Relaxed structures from a DFT study of Be on Mo's site in MoSe2 (P63/mmc)

They can include metastable forms and reference structures, such as a clean host or a free molecule. Learned potentials proposed many of the starting structures, and made any amorphous part.

A periodic cell (BeMo17Se36, charge -4), relaxed in HSE06:
54
Lattice="9.916 0 0 4.958 8.5875 0 0 0 13.0926" pbc="T T T"
Se 4.931 0.939 1.628
Se 8.219 0.911 1.566
Se 6.613 3.825 1.629
Se 9.936 3.9 1.562
Se 11.578 6.692 1.589
Se 3.308 3.76 1.698
Se 5.025 6.682 1.692
Se 8.26 6.736 1.666
Se 1.479 1.046 1.971
Be 9.507 2.166 2.938
Mo 6.567 1.895 3.24
Mo 8.277 4.8 3.239
Mo 4.977 4.752 3.294
Mo 11.594 4.853 3.26
Mo 13.197 7.542 3.26
Mo 9.96 7.626 3.292
Mo 3.396 1.853 3.375
Mo 6.676 7.58 3.387
Se 8.435 0.981 4.718
Se 9.967 3.68 4.737
Se 3.298 3.819 4.921
Se 6.663 3.8 4.885
Se 8.351 6.612 4.939
Se 4.96 6.654 4.935
Se 5.064 0.926 4.972
Se 11.596 6.683 4.956
Se 1.812 0.854 5.092
Se 3.313 1.902 8.176
Se 6.625 1.901 8.182
Se 9.924 1.909 8.184
Se 4.967 4.767 8.182
Se 8.272 4.761 8.184
Se 11.572 4.765 8.182
Se 6.618 7.625 8.175
Se 9.926 7.631 8.187
Se 13.229 7.637 8.181
Mo 1.67 0.946 9.818
Mo 4.97 0.959 9.828
Mo 8.274 0.956 9.832
Mo 3.314 3.813 9.828
Mo 6.622 3.81 9.827
Mo 9.924 3.823 9.834
Mo 4.969 6.681 9.829
Mo 8.269 6.675 9.826
Mo 11.585 6.675 9.828
Se 3.308 1.9 11.472
Se 6.621 1.901 11.479
Se 9.931 1.904 11.473
Se 4.965 4.765 11.471
Se 8.266 4.768 11.475
Se 11.58 4.766 11.472
Se 6.619 7.633 11.471
Se 9.926 7.629 11.467
Se 13.23 7.634 11.473

A periodic cell (BeMo17Se36, charge -2), relaxed in HSE06:
54
Lattice="9.916 0 0 4.958 8.5875 0 0 0 13.0926" pbc="T T T"
Se 3.238 3.808 1.54
Se 8.279 6.715 1.539
Se 11.643 6.843 1.546
Se 1.745 0.908 1.56
Se 5.114 0.983 1.553
Se 6.593 3.829 1.585
Se 9.901 3.96 1.56
Se 4.938 6.697 1.589
Se 8.68 1.216 1.973
Mo 3.372 1.815 3.115
Mo 11.494 4.92 3.115
Mo 4.903 4.765 3.19
Mo 8.191 4.842 3.197
Mo 6.618 7.564 3.202
Mo 9.951 7.678 3.193
Mo 6.61 1.982 3.286
Mo 13.254 7.625 3.289
Be 9.699 1.802 3.934
Se 3.174 3.771 4.722
Se 1.652 0.93 4.783
Se 9.88 3.856 4.778
Se 8.281 6.71 4.842
Se 4.946 0.973 4.859
Se 6.565 3.89 4.858
Se 4.973 6.64 4.861
Se 11.549 6.697 4.865
Se 8.146 0.903 5.096
Se 3.307 1.912 8.146
Se 6.61 1.916 8.147
Se 9.922 1.915 8.142
Se 4.954 4.77 8.15
Se 8.265 4.774 8.145
Se 11.57 4.773 8.147
Se 6.613 7.635 8.146
Se 9.918 7.638 8.149
Se 13.227 7.633 8.145
Mo 1.66 0.96 9.784
Mo 4.964 0.964 9.787
Mo 8.272 0.962 9.777
Mo 3.307 3.82 9.79
Mo 6.615 3.824 9.787
Mo 9.921 3.825 9.786
Mo 4.963 6.684 9.787
Mo 8.268 6.685 9.786
Mo 11.576 6.686 9.786
Se 3.305 1.906 11.43
Se 6.621 1.91 11.422
Se 9.918 1.91 11.423
Se 4.957 4.772 11.426
Se 8.267 4.772 11.425
Se 11.566 4.776 11.428
Se 6.612 7.638 11.425
Se 9.921 7.638 11.422
Se 13.226 7.643 11.421

A periodic cell (BeMo17Se36, charge -2), relaxed in HSE06 with forces of up to 0.12 eV/Å left:
54
Lattice="9.916 0 0 4.958 8.5875 0 0 0 13.0926" pbc="T T T"
Se 1.744 0.927 1.534
Se 9.916 3.957 1.524
Se 8.299 6.726 1.502
Se 5.066 0.971 1.55
Se 3.283 3.829 1.555
Se 6.625 3.807 1.599
Se 4.933 6.731 1.601
Se 11.614 6.805 1.554
Se 8.607 1.179 1.983
Mo 3.373 1.856 3.138
Mo 11.534 4.888 3.136
Mo 4.947 4.786 3.199
Mo 8.23 4.895 3.182
Mo 6.68 7.576 3.183
Mo 9.924 7.665 3.2
Mo 6.57 1.927 3.297
Mo 13.196 7.624 3.301
Be 9.666 1.79 3.939
Se 1.633 0.952 4.765
Se 3.232 3.8 4.75
Se 9.883 3.838 4.767
Se 6.61 3.874 4.846
Se 4.986 6.683 4.848
Se 4.91 0.958 4.878
Se 8.282 6.716 4.873
Se 11.524 6.669 4.873
Se 8.105 0.883 5.096
Se 3.307 1.912 8.144
Se 6.609 1.917 8.145
Se 9.923 1.915 8.14
Se 4.957 4.772 8.146
Se 8.267 4.774 8.144
Se 11.571 4.772 8.144
Se 6.613 7.637 8.144
Se 9.918 7.638 8.148
Se 13.227 7.632 8.144
Mo 1.66 0.96 9.784
Mo 4.963 0.964 9.785
Mo 8.272 0.962 9.774
Mo 3.309 3.821 9.786
Mo 6.616 3.825 9.785
Mo 9.922 3.825 9.785
Mo 4.965 6.684 9.785
Mo 8.267 6.685 9.786
Mo 11.576 6.684 9.784
Se 3.306 1.909 11.429
Se 6.621 1.91 11.42
Se 9.918 1.91 11.421
Se 4.96 4.773 11.426
Se 8.267 4.772 11.424
Se 11.569 4.774 11.427
Se 6.612 7.639 11.426
Se 9.921 7.637 11.421
Se 13.226 7.643 11.419

A periodic cell (BeMo17Se36, net moment 2 μB), relaxed in HSE06:
54
Lattice="9.916 0 0 4.958 8.5875 0 0 0 13.0926" pbc="T T T"
Se 3.275 3.802 1.542
Se 8.284 6.692 1.53
Se 1.744 0.877 1.554
Se 5.084 0.952 1.583
Se 6.617 3.785 1.61
Se 9.899 3.943 1.558
Se 4.932 6.693 1.609
Se 11.628 6.79 1.579
Se 8.649 1.173 2.009
Mo 3.339 1.828 3.128
Mo 11.518 4.841 3.132
Mo 4.926 4.748 3.211
Mo 8.225 4.838 3.206
Mo 6.646 7.562 3.203
Mo 9.93 7.64 3.212
Mo 6.597 1.916 3.317
Mo 13.22 7.61 3.317
Be 9.648 1.771 4.023
Se 1.633 0.909 4.802
Se 3.208 3.76 4.757
Se 9.872 3.834 4.814
Se 4.899 0.939 4.869
Se 6.583 3.849 4.878
Se 4.973 6.635 4.877
Se 11.526 6.636 4.875
Se 8.275 6.69 4.872
Se 8.077 0.84 5.146
Se 3.311 1.913 8.191
Se 6.61 1.918 8.192
Se 9.925 1.913 8.184
Se 4.959 4.772 8.195
Se 8.267 4.776 8.19
Se 11.576 4.773 8.191
Se 6.616 7.634 8.191
Se 9.921 7.637 8.193
Se 13.23 7.628 8.193
Mo 1.662 0.96 9.825
Mo 4.967 0.963 9.828
Mo 8.274 0.962 9.817
Mo 3.312 3.821 9.832
Mo 6.62 3.825 9.83
Mo 9.925 3.824 9.824
Mo 4.968 6.685 9.831
Mo 8.272 6.686 9.828
Mo 11.579 6.685 9.828
Se 3.308 1.906 11.466
Se 6.623 1.909 11.461
Se 9.919 1.91 11.457
Se 4.963 4.773 11.465
Se 8.272 4.772 11.462
Se 11.569 4.775 11.465
Se 6.616 7.639 11.463
Se 9.925 7.638 11.461
Se 13.227 7.643 11.461

A periodic cell (BeMo17Se36, net moment 4 μB), relaxed in HSE06 with forces of up to 0.15 eV/Å left:
54
Lattice="9.916 0 0 4.958 8.5875 0 0 0 13.0926" pbc="T T T"
Se 4.94 0.934 1.6
Se 3.275 3.801 1.649
Se 6.609 3.814 1.64
Se 4.954 6.669 1.638
Se 8.27 6.688 1.609
Se 11.542 6.686 1.598
Se 1.617 0.934 1.677
Se 8.307 0.973 1.747
Se 9.891 3.816 1.67
Mo 3.339 1.872 3.274
Mo 6.525 1.891 3.262
Be 10.442 2.257 3.291
Mo 4.939 4.754 3.269
Mo 8.243 4.829 3.273
Mo 11.557 4.83 3.273
Mo 6.644 7.581 3.272
Mo 9.913 7.636 3.269
Mo 13.167 7.561 3.263
Se 8.341 0.992 4.745
Se 1.637 0.928 4.883
Se 4.953 0.934 4.936
Se 3.279 3.804 4.896
Se 6.609 3.808 4.896
Se 9.895 3.832 4.889
Se 4.95 6.671 4.898
Se 8.273 6.688 4.934
Se 11.549 6.694 4.938
Se 3.295 1.902 8.179
Se 6.603 1.901 8.179
Se 9.906 1.902 8.179
Se 4.947 4.764 8.181
Se 8.254 4.764 8.18
Se 11.559 4.764 8.179
Se 6.6 7.627 8.18
Se 9.907 7.628 8.183
Se 13.213 7.63 8.179
Mo 1.646 0.952 9.815
Mo 4.953 0.954 9.816
Mo 8.259 0.952 9.816
Mo 3.298 3.813 9.816
Mo 6.606 3.813 9.815
Mo 9.91 3.814 9.815
Mo 4.952 6.677 9.816
Mo 8.256 6.676 9.816
Mo 11.565 6.676 9.816
Se 9.907 7.627 11.449
Se 3.294 1.901 11.453
Se 6.604 1.901 11.453
Se 9.907 1.902 11.452
Se 4.947 4.763 11.451
Se 8.254 4.764 11.451
Se 11.559 4.764 11.452
Se 6.601 7.628 11.452
Se 13.212 7.629 11.453

A periodic cell (BeMo17Se36, charge -1, net moment 1 μB), relaxed in HSE06 with forces of up to 0.11 eV/Å left:
54
Lattice="9.916 0 0 4.958 8.5875 0 0 0 13.0926" pbc="T T T"
Se 8.279 6.692 1.533
Se 1.738 0.872 1.576
Se 5.083 0.953 1.587
Se 3.26 3.795 1.556
Se 6.617 3.787 1.618
Se 9.895 3.957 1.562
Se 4.925 6.687 1.613
Se 11.627 6.794 1.586
Se 8.665 1.184 2.036
Mo 3.345 1.817 3.14
Mo 11.506 4.853 3.14
Mo 4.927 4.743 3.215
Mo 8.217 4.851 3.214
Mo 6.643 7.534 3.213
Mo 9.924 7.643 3.218
Mo 6.598 1.919 3.318
Mo 13.228 7.601 3.323
Be 9.672 1.782 4.024
Se 1.638 0.903 4.806
Se 3.196 3.756 4.757
Se 9.871 3.842 4.816
Se 4.909 0.94 4.877
Se 6.582 3.846 4.877
Se 4.97 6.625 4.881
Se 11.528 6.645 4.879
Se 8.274 6.689 4.889
Se 8.099 0.849 5.142
Se 3.31 1.912 8.182
Se 6.611 1.917 8.184
Se 9.925 1.914 8.177
Se 4.957 4.771 8.187
Se 8.267 4.775 8.183
Se 11.575 4.773 8.182
Se 6.615 7.634 8.183
Se 9.921 7.638 8.185
Se 13.23 7.63 8.184
Mo 1.662 0.96 9.818
Mo 4.966 0.963 9.821
Mo 8.274 0.962 9.81
Mo 3.31 3.82 9.825
Mo 6.619 3.824 9.823
Mo 9.924 3.824 9.818
Mo 4.967 6.684 9.823
Mo 8.271 6.686 9.822
Mo 11.579 6.685 9.821
Se 3.308 1.905 11.461
Se 6.623 1.909 11.455
Se 9.92 1.91 11.453
Se 4.961 4.772 11.46
Se 8.27 4.772 11.456
Se 11.569 4.775 11.46
Se 6.615 7.639 11.457
Se 9.925 7.638 11.456
Se 13.228 7.644 11.455

A periodic cell (BeMo17Se36, charge +1, net moment 3 μB), relaxed in HSE06 with forces of up to 0.17 eV/Å left:
54
Lattice="9.916 0 0 4.958 8.5875 0 0 0 13.0926" pbc="T T T"
Se 1.751 0.898 1.566
Se 3.337 3.834 1.643
Se 9.922 3.937 1.569
Se 8.305 6.704 1.6
Se 11.592 6.734 1.648
Se 5.01 0.948 1.65
Se 6.641 3.79 1.686
Se 4.944 6.705 1.678
Se 8.451 1.059 2.006
Be 10.363 2.167 2.915
Mo 3.35 1.901 3.258
Mo 4.972 4.774 3.309
Mo 11.584 4.814 3.257
Mo 8.251 4.863 3.281
Mo 6.666 7.57 3.266
Mo 9.919 7.637 3.297
Mo 6.529 1.902 3.376
Mo 13.18 7.554 3.38
Se 1.533 0.971 4.76
Se 9.865 3.733 4.771
Se 3.283 3.803 4.904
Se 4.886 0.937 4.98
Se 8.141 0.872 5.032
Se 6.638 3.837 4.955
Se 11.514 6.623 4.983
Se 4.995 6.68 4.956
Se 8.275 6.7 4.963
Se 3.305 1.911 8.172
Se 6.618 1.908 8.17
Se 9.924 1.913 8.176
Se 4.961 4.772 8.171
Se 8.273 4.772 8.172
Se 11.57 4.769 8.172
Se 6.615 7.641 8.174
Se 9.92 7.637 8.174
Se 13.226 7.639 8.169
Mo 1.66 0.963 9.813
Mo 4.967 0.963 9.804
Mo 8.274 0.961 9.806
Mo 3.313 3.823 9.805
Mo 6.621 3.822 9.802
Mo 9.925 3.822 9.813
Mo 4.966 6.687 9.804
Mo 8.271 6.686 9.806
Mo 11.579 6.686 9.804
Se 3.314 1.913 11.443
Se 6.618 1.91 11.441
Se 9.917 1.91 11.448
Se 4.964 4.774 11.439
Se 8.263 4.774 11.441
Se 11.577 4.777 11.442
Se 6.613 7.632 11.441
Se 9.924 7.637 11.438
Se 13.225 7.638 11.441

A periodic cell (BeMo17Se36, charge +2), relaxed in DD-RSH-CAM:
54
Lattice="9.916 0 0 4.958 8.5875 0 0 0 13.0926" pbc="T T T"
Se 8.044 0.813 1.403
Se 1.68 0.86 1.691
Se 4.904 0.939 1.685
Se 6.62 3.848 1.695
Se 4.976 6.638 1.665
Se 11.51 6.614 1.69
Se 8.299 6.658 1.665
Se 3.226 3.78 1.79
Se 9.87 3.799 1.81
Be 9.691 1.668 2.477
Mo 13.206 7.599 3.242
Mo 6.597 1.915 3.26
Mo 4.949 4.755 3.342
Mo 6.664 7.534 3.339
Mo 9.915 7.637 3.35
Mo 3.339 1.843 3.414
Mo 11.541 4.826 3.443
Mo 8.21 4.883 3.421
Se 8.596 1.138 4.563
Se 1.696 0.935 4.935
Se 4.939 6.706 4.946
Se 5.063 0.963 4.971
Se 3.298 3.813 5.016
Se 6.622 3.782 4.981
Se 11.623 6.788 4.986
Se 9.879 3.997 5.058
Se 8.266 6.749 5.072
Se 3.306 1.905 8.139
Se 6.621 1.903 8.143
Se 9.917 1.908 8.148
Se 4.962 4.776 8.139
Se 8.275 4.773 8.139
Se 11.563 4.772 8.137
Se 6.615 7.643 8.141
Se 9.922 7.639 8.145
Se 13.225 7.645 8.139
Mo 1.661 0.963 9.775
Mo 4.968 0.965 9.768
Mo 8.275 0.961 9.779
Mo 3.313 3.824 9.76
Mo 6.622 3.826 9.757
Mo 9.926 3.826 9.77
Mo 4.968 6.69 9.762
Mo 8.272 6.688 9.762
Mo 11.58 6.687 9.764
Se 3.31 1.916 11.406
Se 6.611 1.922 11.403
Se 9.921 1.913 11.414
Se 4.961 4.773 11.397
Se 8.264 4.776 11.403
Se 11.577 4.774 11.404
Se 6.616 7.634 11.405
Se 9.921 7.636 11.403
Se 13.228 7.628 11.402

A periodic cell (BeMo17Se36, charge +1, net moment 1 μB), relaxed in DD-RSH-CAM:
54
Lattice="9.916 0 0 4.958 8.5875 0 0 0 13.0926" pbc="T T T"
Se 1.758 0.86 1.536
Se 3.291 3.81 1.532
Se 8.301 6.689 1.487
Se 5.078 0.954 1.583
Se 6.628 3.784 1.598
Se 9.894 3.946 1.555
Se 4.938 6.709 1.594
Se 11.627 6.781 1.582
Se 8.625 1.161 2.016
Mo 3.333 1.845 3.118
Mo 11.529 4.826 3.123
Mo 4.94 4.76 3.211
Mo 8.203 4.872 3.196
Mo 6.681 7.53 3.178
Mo 9.914 7.631 3.209
Mo 6.589 1.916 3.319
Mo 13.217 7.61 3.314
Be 9.634 1.766 4.055
Se 1.635 0.895 4.789
Se 3.221 3.767 4.76
Se 9.857 3.847 4.809
Se 4.883 0.939 4.865
Se 6.593 3.854 4.885
Se 11.52 6.626 4.868
Se 4.984 6.651 4.876
Se 8.278 6.696 4.898
Se 8.049 0.827 5.156
Se 3.312 1.913 8.195
Se 6.61 1.918 8.197
Se 9.924 1.911 8.187
Se 4.96 4.772 8.199
Se 8.266 4.776 8.194
Se 11.577 4.772 8.194
Se 6.615 7.633 8.196
Se 9.922 7.637 8.197
Se 13.231 7.627 8.197
Mo 1.663 0.961 9.829
Mo 4.968 0.964 9.834
Mo 8.275 0.963 9.822
Mo 3.313 3.823 9.838
Mo 6.621 3.825 9.835
Mo 9.926 3.823 9.826
Mo 4.969 6.686 9.838
Mo 8.273 6.686 9.834
Mo 11.581 6.685 9.832
Se 3.306 1.905 11.469
Se 6.622 1.909 11.464
Se 9.918 1.911 11.46
Se 4.962 4.773 11.468
Se 8.273 4.772 11.463
Se 11.567 4.774 11.467
Se 6.617 7.64 11.466
Se 9.925 7.638 11.462
Se 13.225 7.643 11.464

A periodic cell (BeMo17Se36), relaxed in DD-RSH-CAM:
54
Lattice="9.916 0 0 4.958 8.5875 0 0 0 13.0926" pbc="T T T"
Se 3.278 3.804 1.544
Se 8.292 6.693 1.489
Se 1.765 0.844 1.552
Se 5.083 0.953 1.596
Se 6.628 3.782 1.603
Se 9.877 3.969 1.565
Se 4.935 6.705 1.6
Se 11.627 6.785 1.597
Se 8.649 1.174 2.037
Mo 3.335 1.828 3.124
Mo 11.514 4.833 3.13
Mo 4.939 4.756 3.214
Mo 8.176 4.895 3.213
Mo 6.674 7.494 3.204
Mo 9.906 7.628 3.218
Mo 6.598 1.931 3.321
Mo 13.236 7.604 3.32
Be 9.66 1.785 4.057
Se 1.647 0.884 4.794
Se 3.21 3.76 4.755
Se 9.854 3.862 4.813
Se 4.896 0.943 4.864
Se 6.582 3.846 4.89
Se 4.972 6.638 4.886
Se 11.527 6.631 4.865
Se 8.28 6.697 4.927
Se 8.073 0.837 5.148
Se 3.31 1.912 8.185
Se 6.61 1.918 8.188
Se 9.924 1.912 8.178
Se 4.958 4.771 8.19
Se 8.266 4.775 8.186
Se 11.577 4.772 8.185
Se 6.615 7.634 8.187
Se 9.922 7.638 8.188
Se 13.23 7.628 8.188
Mo 1.662 0.96 9.821
Mo 4.966 0.964 9.824
Mo 8.274 0.962 9.814
Mo 3.311 3.821 9.828
Mo 6.619 3.825 9.826
Mo 9.925 3.823 9.819
Mo 4.967 6.684 9.827
Mo 8.272 6.686 9.824
Mo 11.58 6.684 9.824
Se 3.308 1.906 11.464
Se 6.622 1.908 11.458
Se 9.919 1.91 11.454
Se 4.96 4.772 11.461
Se 8.271 4.771 11.456
Se 11.568 4.773 11.462
Se 6.615 7.639 11.458
Se 9.927 7.638 11.457
Se 13.227 7.643 11.458

A periodic cell (BeMo17Se36, charge -1, net moment 3 μB), relaxed in DD-RSH-CAM:
54
Lattice="9.916 0 0 4.958 8.5875 0 0 0 13.0926" pbc="T T T"
Se 1.732 0.899 1.548
Se 9.911 3.924 1.545
Se 8.297 6.7 1.543
Se 5.05 0.95 1.582
Se 3.295 3.812 1.567
Se 6.626 3.78 1.623
Se 4.931 6.706 1.625
Se 11.611 6.764 1.582
Se 8.595 1.143 2.012
Mo 3.346 1.861 3.165
Mo 4.945 4.759 3.224
Mo 8.258 4.838 3.193
Mo 11.549 4.827 3.165
Mo 6.665 7.591 3.191
Mo 9.923 7.636 3.223
Mo 6.563 1.888 3.326
Mo 13.177 7.598 3.329
Be 9.629 1.753 3.986
Se 1.616 0.931 4.799
Se 3.249 3.784 4.794
Se 9.881 3.804 4.806
Se 4.888 0.934 4.896
Se 6.617 3.849 4.867
Se 11.514 6.626 4.897
Se 4.991 6.665 4.867
Se 8.272 6.686 4.869
Se 8.068 0.837 5.146
Se 3.31 1.913 8.182
Se 6.611 1.917 8.184
Se 9.925 1.914 8.178
Se 4.962 4.773 8.186
Se 8.269 4.776 8.183
Se 11.574 4.772 8.182
Se 6.616 7.636 8.183
Se 9.92 7.637 8.185
Se 13.23 7.629 8.184
Mo 1.662 0.961 9.82
Mo 4.966 0.964 9.822
Mo 8.274 0.962 9.811
Mo 3.313 3.822 9.823
Mo 6.62 3.825 9.823
Mo 9.925 3.824 9.82
Mo 4.969 6.685 9.824
Mo 8.271 6.686 9.823
Mo 11.58 6.684 9.821
Se 3.308 1.909 11.462
Se 6.623 1.909 11.457
Se 9.919 1.91 11.456
Se 4.965 4.773 11.461
Se 8.271 4.772 11.46
Se 11.571 4.774 11.461
Se 6.616 7.639 11.462
Se 9.924 7.637 11.456
Se 13.227 7.643 11.456

A periodic cell (BeMo17Se36, charge -2, net moment 2 μB), relaxed in DD-RSH-CAM:
54
Lattice="9.916 0 0 4.958 8.5875 0 0 0 13.0926" pbc="T T T"
Se 1.766 0.913 1.512
Se 9.91 3.942 1.534
Se 8.311 6.705 1.52
Se 5.071 0.971 1.555
Se 3.281 3.834 1.558
Se 6.617 3.81 1.6
Se 4.937 6.737 1.608
Se 11.615 6.794 1.561
Se 8.607 1.181 1.993
Mo 3.375 1.863 3.143
Mo 11.535 4.874 3.146
Mo 4.943 4.792 3.203
Mo 8.216 4.871 3.191
Mo 6.691 7.602 3.17
Mo 9.929 7.658 3.206
Mo 6.569 1.941 3.307
Mo 13.188 7.63 3.305
Be 9.655 1.801 3.923
Se 1.629 0.962 4.753
Se 3.237 3.805 4.762
Se 9.879 3.833 4.786
Se 4.993 6.697 4.84
Se 4.912 0.96 4.886
Se 6.597 3.882 4.86
Se 8.278 6.715 4.865
Se 11.527 6.663 4.878
Se 8.102 0.886 5.109
Se 3.306 1.911 8.139
Se 6.609 1.917 8.141
Se 9.923 1.914 8.136
Se 4.957 4.773 8.142
Se 8.268 4.774 8.14
Se 11.57 4.772 8.139
Se 6.614 7.637 8.141
Se 9.918 7.638 8.143
Se 13.227 7.632 8.139
Mo 1.661 0.96 9.781
Mo 4.963 0.965 9.781
Mo 8.272 0.961 9.771
Mo 3.309 3.821 9.781
Mo 6.617 3.825 9.781
Mo 9.922 3.825 9.781
Mo 4.965 6.685 9.782
Mo 8.268 6.684 9.782
Mo 11.577 6.684 9.78
Se 3.306 1.908 11.425
Se 6.621 1.91 11.417
Se 9.917 1.909 11.419
Se 4.96 4.773 11.421
Se 8.267 4.771 11.422
Se 11.569 4.774 11.424
Se 6.613 7.638 11.424
Se 9.922 7.637 11.417
Se 13.225 7.642 11.416

A periodic cell (BeMo17Se36, charge -3, net moment 1 μB), relaxed in DD-RSH-CAM with forces of up to 0.12 eV/Å left:
54
Lattice="9.916 0 0 4.958 8.5875 0 0 0 13.0926" pbc="T T T"
Se 8.203 0.908 1.543
Se 4.942 0.937 1.638
Se 6.588 3.838 1.619
Se 9.928 3.89 1.557
Se 11.56 6.686 1.566
Se 3.297 3.757 1.709
Se 5.023 6.725 1.727
Se 8.277 6.719 1.652
Se 1.501 1.038 1.967
Be 9.494 2.15 2.926
Mo 6.583 1.918 3.235
Mo 8.25 4.777 3.234
Mo 4.967 4.765 3.297
Mo 11.584 4.873 3.263
Mo 9.967 7.61 3.295
Mo 13.131 7.564 3.259
Mo 3.41 1.846 3.386
Mo 6.749 7.591 3.401
Se 8.437 0.977 4.716
Se 9.967 3.656 4.734
Se 3.289 3.822 4.927
Se 6.645 3.806 4.896
Se 4.959 6.694 4.918
Se 5.088 0.923 4.97
Se 8.38 6.575 4.955
Se 11.582 6.677 4.982
Se 1.84 0.837 5.109
Se 3.315 1.904 8.179
Se 6.624 1.904 8.185
Se 9.923 1.907 8.181
Se 4.966 4.768 8.183
Se 8.274 4.761 8.184
Se 11.572 4.764 8.182
Se 6.619 7.627 8.177
Se 9.926 7.632 8.187
Se 13.23 7.636 8.183
Mo 1.667 0.95 9.817
Mo 4.97 0.957 9.827
Mo 8.276 0.955 9.83
Mo 3.314 3.814 9.827
Mo 6.622 3.815 9.826
Mo 9.927 3.818 9.831
Mo 4.97 6.68 9.826
Mo 8.272 6.677 9.823
Mo 11.583 6.676 9.826
Se 3.307 1.9 11.47
Se 6.621 1.903 11.473
Se 9.93 1.902 11.47
Se 4.963 4.767 11.467
Se 8.269 4.767 11.471
Se 11.578 4.765 11.47
Se 6.62 7.635 11.467
Se 9.924 7.628 11.464
Se 13.231 7.631 11.469

A periodic cell (BeMo17Se36, charge -4), relaxed in DD-RSH-CAM:
54
Lattice="9.916 0 0 4.958 8.5875 0 0 0 13.0926" pbc="T T T"
Se 4.93 0.938 1.626
Se 8.219 0.911 1.564
Se 6.614 3.825 1.627
Se 9.936 3.902 1.56
Se 11.577 6.693 1.588
Se 3.307 3.76 1.698
Se 5.025 6.683 1.693
Se 8.26 6.736 1.665
Se 1.479 1.046 1.97
Be 9.506 2.167 2.936
Mo 6.566 1.894 3.239
Mo 8.279 4.801 3.238
Mo 4.978 4.752 3.294
Mo 11.593 4.855 3.261
Mo 13.196 7.542 3.26
Mo 9.96 7.626 3.292
Mo 3.396 1.851 3.375
Mo 6.678 7.58 3.388
Se 8.437 0.981 4.718
Se 9.967 3.68 4.738
Se 3.298 3.818 4.921
Se 6.664 3.799 4.884
Se 8.351 6.612 4.94
Se 4.96 6.655 4.936
Se 5.065 0.925 4.974
Se 11.596 6.684 4.957
Se 1.812 0.854 5.093
Se 3.313 1.902 8.175
Se 6.625 1.9 8.181
Se 9.925 1.909 8.184
Se 4.967 4.767 8.18
Se 8.271 4.761 8.182
Se 11.572 4.765 8.181
Se 6.617 7.625 8.174
Se 9.926 7.631 8.186
Se 13.229 7.638 8.181
Mo 1.67 0.945 9.818
Mo 4.97 0.96 9.828
Mo 8.274 0.957 9.832
Mo 3.315 3.813 9.828
Mo 6.622 3.809 9.827
Mo 9.923 3.825 9.834
Mo 4.968 6.68 9.829
Mo 8.269 6.675 9.826
Mo 11.585 6.674 9.828
Se 3.308 1.9 11.473
Se 6.621 1.901 11.481
Se 9.931 1.904 11.473
Se 4.965 4.765 11.472
Se 8.265 4.768 11.476
Se 11.58 4.766 11.473
Se 6.619 7.633 11.472
Se 9.926 7.629 11.468
Se 13.23 7.635 11.474

A periodic cell (BeMo17Se36, charge -2), relaxed in DD-RSH-CAM:
54
Lattice="9.916 0 0 4.958 8.5875 0 0 0 13.0926" pbc="T T T"
Se 3.238 3.808 1.54
Se 8.279 6.716 1.535
Se 11.642 6.844 1.544
Se 1.742 0.908 1.558
Se 5.114 0.983 1.552
Se 6.594 3.829 1.585
Se 9.899 3.959 1.558
Se 4.939 6.698 1.59
Se 8.68 1.215 1.969
Mo 3.373 1.817 3.115
Mo 11.495 4.92 3.116
Mo 4.903 4.765 3.19
Mo 8.192 4.844 3.198
Mo 6.621 7.563 3.203
Mo 9.95 7.677 3.192
Mo 6.61 1.981 3.285
Mo 13.251 7.626 3.289
Be 9.698 1.801 3.933
Se 3.174 3.772 4.724
Se 1.652 0.93 4.784
Se 9.881 3.856 4.778
Se 8.282 6.71 4.845
Se 4.946 0.973 4.861
Se 6.566 3.89 4.858
Se 4.973 6.641 4.861
Se 11.548 6.697 4.867
Se 8.145 0.902 5.099
Se 3.307 1.912 8.145
Se 6.61 1.916 8.146
Se 9.922 1.915 8.141
Se 4.954 4.77 8.149
Se 8.265 4.774 8.144
Se 11.57 4.773 8.146
Se 6.613 7.635 8.145
Se 9.918 7.638 8.148
Se 13.227 7.633 8.144
Mo 1.66 0.96 9.784
Mo 4.964 0.964 9.787
Mo 8.272 0.962 9.777
Mo 3.307 3.82 9.79
Mo 6.615 3.824 9.787
Mo 9.921 3.825 9.786
Mo 4.963 6.684 9.787
Mo 8.268 6.685 9.787
Mo 11.576 6.686 9.786
Se 3.305 1.906 11.432
Se 6.62 1.91 11.423
Se 9.918 1.91 11.424
Se 4.957 4.772 11.428
Se 8.267 4.772 11.425
Se 11.566 4.776 11.429
Se 6.612 7.639 11.426
Se 9.921 7.638 11.422
Se 13.226 7.643 11.422

A periodic cell (BeMo17Se36, charge -2), relaxed in DD-RSH-CAM with forces of up to 0.11 eV/Å left:
54
Lattice="9.916 0 0 4.958 8.5875 0 0 0 13.0926" pbc="T T T"
Se 1.739 0.929 1.531
Se 5.063 0.969 1.546
Se 9.915 3.954 1.52
Se 8.3 6.727 1.496
Se 3.284 3.829 1.556
Se 6.627 3.805 1.599
Se 4.933 6.734 1.601
Se 11.612 6.804 1.552
Se 8.612 1.183 1.986
Mo 3.373 1.853 3.139
Mo 11.533 4.888 3.135
Mo 4.95 4.787 3.199
Mo 8.233 4.902 3.181
Mo 6.688 7.576 3.182
Mo 9.923 7.665 3.199
Mo 6.565 1.921 3.297
Mo 13.191 7.625 3.301
Be 9.665 1.79 3.943
Se 3.233 3.8 4.75
Se 1.635 0.952 4.768
Se 9.884 3.84 4.769
Se 6.613 3.873 4.845
Se 4.986 6.687 4.847
Se 4.907 0.956 4.879
Se 8.286 6.718 4.88
Se 11.521 6.668 4.873
Se 8.101 0.882 5.097
Se 3.307 1.912 8.143
Se 6.609 1.917 8.145
Se 9.923 1.915 8.14
Se 4.956 4.772 8.145
Se 8.266 4.774 8.144
Se 11.571 4.773 8.143
Se 6.613 7.636 8.143
Se 9.918 7.639 8.148
Se 13.226 7.631 8.143
Mo 1.661 0.96 9.784
Mo 4.963 0.964 9.786
Mo 8.272 0.962 9.774
Mo 3.309 3.822 9.786
Mo 6.616 3.825 9.785
Mo 9.923 3.825 9.785
Mo 4.966 6.684 9.785
Mo 8.267 6.685 9.786
Mo 11.577 6.684 9.784
Se 3.306 1.908 11.43
Se 6.622 1.909 11.421
Se 9.918 1.909 11.421
Se 4.96 4.773 11.427
Se 8.267 4.772 11.425
Se 11.569 4.774 11.429
Se 6.612 7.639 11.427
Se 9.921 7.636 11.421
Se 13.226 7.643 11.42
